Calculated properties

- Au2ZnCaBa in I-4m2: HSE12s calculated bandgap energy 0.00 eV
- In2N in I41/amd: DFT-PBEsol volume 17.4 A^3/atom
- FeCN2 in P-6m2: optPBE-vdW density of states within about 0.4 eV of the Fermi energy 0.513 states/eV per atom, largest atomic spin magnetic moment 3.372 μ_B
- MgY3N in Pm-3m, +3% biaxial strain in the (001) plane: WC energy relative to the unstrained structure 16.74 meV atom⁻¹, average in-plane normal stress (+ tensile, − compressive) 3.718 GPa
- ordered Si0.5Ge0.5O2 in P1, at a pressure of 6 GPa: MACE-MPA-0 (machine-learned potential) lowest ω_opt(Γ) (< 0 if imaginary) 74.19 cm^-1
- BaSiSe3 in C2/m: HISS calculated bandgap energy 3.48 eV
- ZnSiAs2 in R3m: CHGNet 0.3.0 (machine-learned potential) volume 22.5 A^3/atom
- ZnS in R3m, +4.5% isotropic strain within the (0001) plane: DFT (r2SCAN) volume 20.8 A^3/atom [expt.: unstrained ZnS (4-layer polytype, P63mc): volume = 19.81 Å³/atom (diffraction)]
- Sn3TiS6Te2 in P3m1, uniaxial [11-20] strain of -1.5%: rVV10 volume 24.8 A^3/atom
- SrNbNiAs2 in I-4m2: DFT-PBEsol (remark: without LO-TO splitting) highest phonon wavenumber at q = 0 (without LO–TO splitting) 286 cm^-1
- CaGa2Bi2O7 in R32: r²SCAN+D3(BJ) calculated minimum direct band gap 3.695 eV
- InK2RbCl4 in P2/m, -1.5% isotropic strain within the (001) plane: PET-OMat-S (machine-learned potential) volume 33.6 A^3/atom
- HfNbCS in P-6m2: hybrid DFT (HSE06) (remark: doubtful: it includes the strain energy of another functional's geometry) formation energy per atom -1.22 eV per atom
- BiPtTe in Pmn21: DFT-PBEsol volume 25.8 A^3/atom
- ordered Ga0.25Al0.75P0.5Sb0.5 in Cm: HSEsol+SOC calculated minimum direct band gap 1.333 eV, directionally averaged hole effective mass (harmonic mean) 0.225 mₑ
- AuS2I in C2221: DSH calculated minimum direct band gap 1.442 eV